DFT results

With r2SCAN, we obtain for Ca2RhPt3 [R-3m] (shear strain of +6.75% between the [1-100] and [0001] directions) a calculated band-gap energy of 0.00 eV.
Calculations on ScIn2AlN4 [Pmm2] with MS-PBEl yield a mean atomic volume of 11.5 A^3/atom.
Calculations on Sc3Se2S2 [C2/m] (ε_biax = +1% in the (001) plane) with HISS+SOC yield a mean atomic volume of 21.4 A^3/atom.
With PET-OMat-S (machine-learned potential), we obtain for CaCuSb [P6_3/mmc] (keeping the CaCuAs lattice) a lowest optical phonon frequency at Γ (imaginary shown as negative) of -44.25 cm⁻¹.
With r2SCAN, we obtain for K3InBr4 [I4/mmm] (+3.6% biaxial strain in the (001) plane, other dimensions held) (remark: without LO-TO splitting) a highest-frequency Γ mode without LO–TO splitting of 121 cm⁻¹.
Calculations on WAlO4 [C2/m] (shear strain of +4.5% between the [100] and [010] directions) with r2SCAN yield a lowest optical phonon frequency at Γ (imaginary shown as negative) of 156.2 cm⁻¹.
Calculations on TiNbSi [P4/nmm] with HSE06 yield a heat of formation of -0.64 eV per atom.
Calculations on TeS2 [R-3m] (ε_biax = -1% in the (0001) plane) with r2SCAN+D3(BJ) yield an E(ε) − E(0) of 1.808 meV per atom and an avg. in-plane stress (+ = tension) of -1.196 GPa.
With N12, we obtain for HfZrS2Se2 [Cm] (+1% uniaxial deformation along [010]) a calculated lowest direct bandgap of 0.699 eV.
With MACE-MPA-0 (machine-learned potential), we obtain for La3FeBi [R3m] a lowest optical phonon frequency at Γ (imaginary shown as negative) of 38.48 cm⁻¹.
With rev-vdW-DF2, we obtain for α-HgS (+0.75% uniaxial deformation along [0001]) a mean atomic volume of 24.3 A^3/atom. Experiment gives unstrained HgS (P3221) a volume of 23.55 Å³/atom (diffraction).
Calculations on HfPtAu2 [P4/mmm] with HSE06 yield a calculated band-gap energy of 0.00 eV.
With PET-OMat-S (machine-learned potential), we obtain for Mg2CuGa3 [Pmm2] a lowest optical phonon frequency at Γ (imaginary shown as negative) of 46.50 cm⁻¹.
Calculations on AgZn2InS4 [I-42m] with HISS yield a CBM effective mass of 0.20 m₀.
With PBEsol, we obtain for HfNi5 [Cmmm] (+1.5% biaxial strain in the (100) plane) (remark: doubtful: the average over energy may be far from the value at the Fermi level itself, and can even change the other way) a mean density of states in a window of roughly ±0.2 eV centred on EF of 1.035 states/eV per atom.
With PBEsol+D3, we obtain for Na2HgO2 [I4/mmm] (-1% uniaxial deformation along [100]) an E(ε) − E(0) of 0.337 meV per atom and a uniaxial stress (tension positive) of -0.750 GPa.
With r2SCAN, we obtain for CrSnO2 [P6_3/mmc] (+1.5% equibiaxial strain in (11-20), other strain components zero) a lowest optical phonon frequency at Γ (imaginary shown as negative) of 43.50 cm⁻¹.
Calculations on HfZr2TiO8 [P-42m] with HSE06 (remark: doubtful: it includes the strain energy of another functional's geometry) yield a heat of formation of -3.55 eV per atom.
With LDA, we obtain for SrCa2O3 [P-3m1] a heat of formation of -3.23 eV per atom.
Calculations on RbKPb2S3 [Cm] with r2SCAN yield a heat of formation of -0.93 eV per atom.
With HSE06, we obtain for CaIn2O4 [Cmcm] (remark: without LO-TO splitting) a highest-frequency Γ mode without LO–TO splitting of 640 cm⁻¹.
With r2SCAN, we obtain for In4B2N4AsP [Cm] (keeping the Ga4B2N4AsP lattice) an average nearest-neighbor distance ⟨dNN⟩ of 1.750 Å and a ⟨dNN⟩ (In site, 3-fold coordination) of 2.051 Å.
Calculations on Ga5Al2SbAs6 [R3m] (+1% uniaxial strain along [11-20]) with MACE-MPA-0 (machine-learned potential) yield an E(ε) − E(0) of 0.614 meV per atom and a uniaxial stress (tension positive) of 0.806 GPa.
With rVV10, we obtain for 1T-TaSe2 a lowest optical phonon frequency at Γ (imaginary shown as negative) of 138.4 cm⁻¹.